DFT results

According to revPBE, the neutral Vac(Sr) defect in Sr4SiIBr3 (space group P-43m) (36-atom cell) has a calculated largest Eg near the Fermi energy of 0.518 eV and a calculated HOMO-LUMO energy gap ΔEHL of 0.000 eV.

According to HSE, vanadium replacing Ti in LuScTi2O7 (space group C2) (25% V) (remark: doubtful) has a calculated largest Eg near the Fermi energy of 2.840 eV.

According to GGA-PBEsol, the S(N) defect (next to 1 Al, 1 Ga and 4 Sc) in ScGaAlN3 (space group I4mm) (under -2% of biaxial strain in the (001) plane, 16.7% S) has a calculated largest Eg near the Fermi energy of 0.528 eV and a calculated HOMO-LUMO energy gap ΔEHL of 0.000 eV.

At the PBEsol+D3(BJ) level, the C(N) defect (site 4 of 8) in In3Ga4AlN8 (space group Pm) (6.25% C) shows a calculated largest Eg near the Fermi energy of 0.531 eV and a calculated HOMO-LUMO energy gap ΔEHL of 0.000 eV.

At the GGA-PBE level, the Pb(Sc) defect in BaSrScTaO6 (space group F-43m) (1 in 4) shows a calculated largest Eg near the Fermi energy of 1.552 eV and a calculated HOMO-LUMO energy gap ΔEHL of 0.000 eV.

According to mBJ, the N(O) defect in magnesium manganite (space group I41/a) (12.5% N) (remark: not the ground state; doubtful: the cell's symmetry or starting geometry may have kept it from a lower structure) has a calculated largest Eg near the Fermi energy of 0.904 eV and a calculated HOMO-LUMO energy gap ΔEHL of 0.123 eV.

According to HSE, sodium hydride (space group I4/mmm) (under +1% of biaxial strain in the (001) plane) has a calculated largest Eg near the Fermi energy of 4.784 eV and a calculated HOMO-LUMO energy gap ΔEHL of 4.784 eV.

According to GGA-PBE, the neutral Zr(Pb) defect (5-fold site) in Pb3ZrTi2O9 (space group Cm) (30-atom cell) has a calculated largest Eg near the Fermi energy of 2.345 eV and a calculated HOMO-LUMO energy gap ΔEHL of 0.000 eV.

At the PBE0 level, the neutral Se(i) defect in MoSSe (space group P-6m2) (36-atom cell) shows a calculated largest Eg near the Fermi energy of 1.232 eV and a calculated HOMO-LUMO energy gap ΔEHL of 1.232 eV. In the lab, MoSSe (P3m1) shows an optical gap of 1.68 eV (film, 1 layer, photoluminescence).

At the GGA-PBEsol level, InGaO3 (space group R-3) shows a calculated largest Eg near the Fermi energy of 1.386 eV and a calculated HOMO-LUMO energy gap ΔEHL of 1.386 eV. As measured, InGaO3 (β-Ga2O3 type, C2/m) has a band gap of 3.3 eV (approximate).

According to optB88-vdW, the Se(S) defect in IrSbS (space group Pmn21) (1 in 8) has a calculated largest Eg near the Fermi energy of 0.609 eV and a calculated HOMO-LUMO energy gap ΔEHL of 0.609 eV.

According to HSE06@PBE, a two-dimensional (2D) nanosheet of SbAsO4 has a calculated largest Eg near the Fermi energy of 5.124 eV and a calculated HOMO-LUMO energy gap ΔEHL of 5.124 eV.

According to PW91, MgCd3Zn2S6 (space group P3m1) has a calculated largest Eg near the Fermi energy of 1.498 eV and a calculated HOMO-LUMO energy gap ΔEHL of 1.498 eV.

At the B3LYP level, PbSnSTe (space group R3m) shows a calculated largest Eg near the Fermi energy of 1.075 eV and a calculated HOMO-LUMO energy gap ΔEHL of 1.075 eV.

According to HSE06@PBE, Zr substituting for Hf in HfSiO4 (space group I41/amd) (1 in 6) has a calculated largest Eg near the Fermi energy of 6.845 eV and a calculated HOMO-LUMO energy gap ΔEHL of 6.845 eV. Measurements on undoped HfSiO4 (amorphous) find a band gap of 6.0 eV.

At the GGA-PBEsol level, the Al(Sn) defect in ordered Sn0.5Ge0.5Se2 (space group I-4) (20% Al) shows a calculated largest Eg near the Fermi energy of 1.097 eV and a calculated HOMO-LUMO energy gap ΔEHL of 0.000 eV.

According to r²SCAN, the neutral Vac(Al) defect in aluminum tantalate (space group Pbcn) (48-atom cell) has a calculated largest Eg near the Fermi energy of 3.470 eV and a calculated HOMO-LUMO energy gap ΔEHL of 0.000 eV.

According to DFT-LDA, the neutral Vac(Cu) defect in cuprous oxide (space group Pn-3m) (24-atom cell) has a calculated largest Eg near the Fermi energy of 0.641 eV and a calculated HOMO-LUMO energy gap ΔEHL of 0.000 eV. In the lab, undoped Cu2O (Pn-3m) shows a band gap of 2.1 eV (298 K).

At the PBE0 level, Sr2ZrTiO6 (space group I4/m) shows a calculated largest Eg near the Fermi energy of 4.960 eV and a calculated HOMO-LUMO energy gap ΔEHL of 4.960 eV.

According to HSE06@PBE, the neutral Ga(In) defect in InGa3Se2S2 (space group P3m1) (32-atom cell) has a calculated largest Eg near the Fermi energy of 1.723 eV and a calculated HOMO-LUMO energy gap ΔEHL of 1.723 eV.

According to r²SCAN, the neutral Br(i) defect in beryllium bromide (space group P3121) (27-atom cell) has a calculated largest Eg near the Fermi energy of 3.854 eV and a calculated HOMO-LUMO energy gap ΔEHL of 0.974 eV.

At the HSE06@PBE level, the neutral F(i) defect in PbFCl (space group Pmmn) (under -2% of biaxial strain in the (100) plane, 24-atom cell) shows a calculated largest Eg near the Fermi energy of 3.057 eV, a calculated HOMO-LUMO energy gap ΔEHL of 0.764 eV, a total spin magnetic moment of the cell of 1 Bohr magnetons and a maximum atom-resolved spin moment of 0.260 Bohr magnetons. Measurements on undoped PbFCl (P4/nmm) find a band gap of 5.2 eV (single crystal, reflection spectroscopy).

According to HSEsol, SbAlSe3 (space group P3m1) has a calculated largest Eg near the Fermi energy of 1.288 eV and a calculated HOMO-LUMO energy gap ΔEHL of 1.288 eV.

According to GGA-PBEsol, Ga substituting for Si (6-fold site) in Ge3Si3N8 (space group Imm2) (1 in 6) has a calculated largest Eg near the Fermi energy of 1.749 eV and a calculated HOMO-LUMO energy gap ΔEHL of 0.000 eV.

According to GGA-PBE, the neutral Vac(Al) defect (4-fold site) in Al2CS (space group R3m) (under -2% of biaxial strain in the (0001) plane (on the ordered crystal's own axes), 28-atom cell) (remark: doubtful: the moment doesn't fit the electron count, so bands are partly filled on this k-mesh) has a calculated largest Eg near the Fermi energy of 0.853 eV and a calculated HOMO-LUMO energy gap ΔEHL of 0.000 eV.

At the GGA-PBE level, the B(Si) defect (site 1 of 2) in ordered Ge0.25Si0.75O2 (space group P2/m) (16.7% B) shows a calculated largest Eg near the Fermi energy of 3.131 eV and a calculated HOMO-LUMO energy gap ΔEHL of 0.000 eV.

At the GGA-PBE level, the N(O) defect (site 1 of 8) in ordered Mg0.5Zn0.5O (space group P3m1) (12.5% N) shows a calculated largest Eg near the Fermi energy of 0.653 eV and a calculated HOMO-LUMO energy gap ΔEHL of 0.000 eV. Measurements on Mg0.5Zn0.5O (alloy) find a band gap of 4.5 eV (film, metastable solid solution).

At the GGA-PBE level, Ni substituting for Ti (site 2 of 2) in hexagonal BaTiO3 (space group P63/mmc) (1 in 6) shows a calculated largest Eg near the Fermi energy of 1.060 eV and a calculated HOMO-LUMO energy gap ΔEHL of 0.886 eV. When BaTiO3 (P4mm) is measured, the band gap is 3.2 eV (undoped).

At the AM05 level, the Hg(Ga) defect in chalcopyrite copper gallium sulfide (space group I-42d) (25% Hg) shows a calculated largest Eg near the Fermi energy of 0.587 eV and a calculated HOMO-LUMO energy gap ΔEHL of 0.000 eV. In experiments on undoped CuGaS2 (chalcopyrite, I-42d), the band gap is 2.43 eV (300 K).

According to vdW-DF, the Al(Pb) defect in PbCdI4 (space group R-3m) (1 in 4) (remark: doubtful) has a calculated largest Eg near the Fermi energy of 1.349 eV.

At the GGA-PBEsol level, the Cu(Zn) defect in ordered Hg0.5Zn0.5S (space group R3m) (1 in 7) shows a calculated largest Eg near the Fermi energy of 0.334 eV and a calculated HOMO-LUMO energy gap ΔEHL of 0.000 eV.

At the HSE level, the neutral Vac(Rh) defect in spinel zinc rhodium oxide (56-atom cell) shows a calculated largest Eg near the Fermi energy of 1.439 eV, a calculated HOMO-LUMO energy gap ΔEHL of 0.678 eV, a total spin magnetic moment of the cell of 1 Bohr magnetons and a maximum atom-resolved spin moment of 0.110 Bohr magnetons. Experiment gives undoped ZnRh2O4 (normal spinel, Fd-3m) a band gap of 2.1 eV (approximate; ligand-field gap).